Simulation summary

PET-OMAD-S (machine-learned potential) run on Al3In3AsSb5 (Pm) finished: formation energy per atom = -0.11 eV/atom
PBEsol run on W2LiO4 (Fd-3m) finished: cell volume per atom = 10.2 Å³/atom
EAM (force field) run on Cu finished: Voigt–Reuss–Hill shear modulus = 47.95 GPa, Young's modulus (Voigt–Reuss–Hill average) = 128.9 GPa, C11 = 170.0 GPa, C12 = 121.8 GPa, C44 = 75.78 GPa, Hill-averaged Poisson ratio = 0.344 [lab value: shear modulus = 47 GPa (298 K), Young's modulus = 125 GPa (fcc), C11 = 166.1 GPa (fcc, single crystal, 298 K, adiabatic), C12 = 122 GPa (fcc), C44 = 75 GPa (single crystal, 300 K), Poisson's ratio = 0.343 (A1 (fcc))]
PBEsol run on Nb2PdS6, 2D sheet, +1.2% biaxial strain in its plane finished: work function Φ = 5.75 eV
PBE run on In3Au2Sb (R3m) finished: cell volume per atom = 25.9 Å³/atom
PBEsol run on SnPdAg2 (P3m1) finished: cell volume per atom = 17.9 Å³/atom
PBE run on berlinite-type GaPO4, -1.5% biaxial strain in the (0001) plane finished: cell length a = 4.935 angstrom, unit-cell parameter c = 11.34 angstrom, ρ_calc = 3.430 g cm⁻³, average distance from each atom to its closest neighbor = 1.595 angstrom, minimum distance from P to its nearest neighbors = 1.547 angstrom, longest P bond length in the first coordination shell = 1.547 angstrom [lab value: unstrained GaPO4 (P3121): a = 4.899, c = 11.034 Å (293 K, diffraction); unstrained GaPO4 (α-quartz homeotype, P3121): density = 3.57 g/cm³ (single crystal, 298 K)]
SevenNet-l3i5 (machine-learned potential) run on In2PAs (P-4m2) finished: energy relative to the P3m1 phase = -6.64 meV/atom
PBE run on HfZr3O8 (P1), -3% biaxial strain in the (001) plane finished: ΔE vs. the undeformed cell = 26.37 meV/atom, average in-plane normal stress (+ tensile, − compressive) = -11.74 GPa
MS2 run on Ga2HgAs2 (Cmmm) (remark: doubtful: it includes the strain energy of another functional's geometry) finished: formation energy per atom = 0.08 eV/atom
PBE run on WSnAl2O8 (Cm), +3.38% shear strain between [100] and [010] (remark: doubtful) finished: effective mass of electrons = 2.17 mₑ
LAK run on Sc2BiTiO6 (R3) (remark: doubtful: it includes the strain energy of another functional's geometry) finished: formation energy per atom = -3.01 eV/atom
B3LYP run on Pb2SSe (R-3m) finished: computed E_g = 1.46 eV [lab value: PbS0.5Se0.5 (alloy, Fm-3m): band gap = 0.33 eV (300 K)]
PBE run on alpha-GeTe (R3m), +2.25% biaxial strain in the (0001) plane, other dimensions held finished: computed E_g = 0.69 eV [lab value: unstrained GeTe (R3m): optical gap = 0.5 eV]
vdW-DF-cx run on RuZrLaKO6 (F-43m) finished: net spin moment = 0.19 μB per atom
PBE run on In3YN4 (Cmmm), +1.5% biaxial strain in the (100) plane finished: cell length a = 6.643 angstrom, b-axis length = 9.603 angstrom, unit-cell parameter c = 3.452 angstrom, ρ_calc = 7.381 g cm⁻³, average distance from each atom to its closest neighbor = 2.381 angstrom, minimum distance from N to its nearest neighbors = 2.358 angstrom